Benchmark for C19H20INO3 (P1)

Volume
- lab: 10.02 Å³/atom (100 K, diffraction)
- calculated, r²SCAN+rVV10: 9.72 Å³/atom